In the lab, AlF3 (R-3c) shows a volume of 10.90 Å³/atom (diffraction).
Q: What does r²SCAN+rVV10 give for α-AlF3 (R-3c)?
A: The mean atomic volume is 10.4 Å3/atom.

Q: What does r²SCAN give for Al3NdC3 (P63/mmc)?
A: The enthalpy of formation is -0.30 eV/atom.

Q: What does r²SCAN give for Li4TeI2 (P-3m1)?
A: The high-frequency dielectric constant ε∞ (r2SCAN) is 3.75.

Task: estimate the VASP (LDA) result for the Cd recoil in InSb under −2.5% strain.
Answer: activation energy Ea for return to the lattice site 0.287 eV and volume change due to lattice relaxation around the pair -29.5 Å³

Task: estimate the LDA result for GaZn2Se3Cl (P1).
Answer: enthalpy of formation -0.75 eV/atom

Q: What does r²SCAN give for interstitial H in Pd5Ga7 (R-3m)?
A: The binding energy of an extra hydrogen atom to the host lattice is -0.94 eV, the ΔV on adding one H atom is 5.3 Å³ and the net cell magnetic moment change ΔM for one added H atom is 0.00 μB.

Q: What does r²SCAN+U give for Sr6Ni4Ga2O17 (P-1)?
A: The enthalpy of formation is -2.08 eV/atom.

Q: What does HSE give for ZnPbLi2O4 (P2/m)?
A: The calculated band-gap energy is 2.62 eV.

Task: estimate the r²SCAN result for AgLaCaSi2 (Cmcm).
Answer: density 4.83 g/cc, decomposition energy (negative if stable) 45 meV per atom, crystal binding energy relative to isolated atoms 4.24 eV/atom and total density of states (TDOS) at EF 0.44 per eV per atom

Q: What does VASP (PBEsol with hybrid band edges) give for MoS2 containing 10^17 P atoms/cm³, grown at 700 °C and anion richness 0 (0 = anion-poor, 1 = anion-rich) (remark: an upper limit)?
A: The log₁₀(compensating charge density/cm⁻³) is 12.

Q: What does HSE give for Nd2O2Se (P-3m1) (remark: 4f levels left out)?
A: The calculated minimum vertical gap between the valence and conduction bands is 3.62 eV.

Task: estimate the r²SCAN result for CaSiAs2 (I-42d).
Answer: total magnetic moment per atom 0.00 Bohr magnetons per atom

Task: estimate the r²SCAN+rVV10 result for Ga2PtIrBa2 (P-6m2).
Answer: calculated band-gap energy 0.00 eV

Q: What does r²SCAN give for Zr6Cu16Al7 (Fm-3m)?
A: The enthalpy of formation is -0.39 eV/atom.

Task: estimate the VASP (PBEsol) result for nitrogen-doped ZnSe containing 7 mol% ZnS, with a dopant concentration of 10^16.89 cm⁻³, grown at 1000 °C and anion share 0.18.
Answer: log10 of the free hole concentration p in cm⁻³ 16.82 and dopant supersaturation -0.483 eV

Q: What does r²SCAN give for CaAc2PtGe2 (Pnma) (no spin)?
A: The mean atomic volume is 28.4 Å3/atom.

Q: What does r²SCAN give for NiCeBC (P4/nmm)?
A: The enthalpy of formation is -0.50 eV/atom.

Q: What does r²SCAN give for Al7Cu16Nd6 (Fm-3m)?
A: The density is 7.05 g/cc, the decomposition energy (negative if stable) is 38 meV per atom and the total density of states (TDOS) at EF is 0.56 per eV per atom.

Task: estimate the r²SCAN result for BaAuSi (Pmmm).
Answer: enthalpy of formation -0.65 eV/atom

Q: What does r²SCAN give for Ti5N6 (C2/m)?
A: The total magnetic moment per atom is 0.00 Bohr magnetons per atom.

Q: What does r²SCAN+rVV10 give for SnSr3Se4 (R-3m)?
A: The density is 4.87 g/cc, the decomposition energy (negative if stable) is 38 meV per atom and the crystal binding energy relative to isolated atoms is 4.39 eV/atom.

Task: estimate the r²SCAN result for the (001) surface of AcPdN (P42/mmc).
Answer: workfunction 1.75 eV

Task: estimate the r²SCAN+rVV10 result for YAsO3 (P21/c).
Answer: density 4.87 g/cc, decomposition energy (negative if stable) 32 meV per atom and crystal binding energy relative to isolated atoms 5.87 eV/atom

Q: What does GGA-PBE give for Na2SiTeO6 (P-1)?
A: The total magnetic moment per atom is 0.00 Bohr magnetons per atom.

Q: What does GGA-PBE give for Ni3As (Pm-3m)?
A: The density is 8.97 g/cc, the decomposition energy (negative if stable) is 60 meV per atom, the crystal binding energy relative to isolated atoms is 4.45 eV/atom and the total density of states (TDOS) at EF is 1.14 per eV per atom.

Q: What does VASP (PBEsol) give for Al Σ11(113) with Ca?
A: The grain boundary energy per unit area is -0.031 J/m^2, the GB segregation energy is -0.468 eV per solute, the segregation energy of the least strongly bound solute atom is -0.468 eV and the grain boundary excess volume per unit area is 0.919 Å.

Task: estimate the DFT code (r²SCAN) result for BP grown in a hydrogen ambient (10^−1 bar, 1100 °C, anion share 0.5) with Si at a doping level of 10^19.6 cm⁻³ and given a post-growth anneal at 700 °C.
Answer: log10 of the free hole concentration p in cm⁻³ 19.42, acceptor ionization energy 0.0762 eV, log10 of the solubility limit in cm⁻³ 18.71 and dopant supersaturation 0.382 eV

Q: What does r²SCAN give for the Nb2MgB5(0001) surface (R-3m)?
A: The meta-GGA (r2SCAN) adsorption energy for *H is -0.22 eV, the r2SCAN Ead(CH3) is 0.88 eV and the r2SCAN adsorption energy of H relative to that of CH3 is -1.10 eV.

Q: What does our DFT code (PBEsol) give for Si: the Si(001) surface with 2 N and 2 H added, structure ed070d?
A: The E_rel (start = 0) is 0.53 eV.

Task: estimate the r²SCAN result for the CuThSi(0001) surface (P63/mmc).
Answer: surface energy 1.78 J/m^2

Task: estimate the r²SCAN+rVV10 result for PdTi (P4/mmm).
Answer: enthalpy of formation -0.55 eV/atom

Q: What does GGA-PBE give for the ScBaSi(0 0 1) surface (P4/nmm)?
A: The workfunction is 1.96 eV.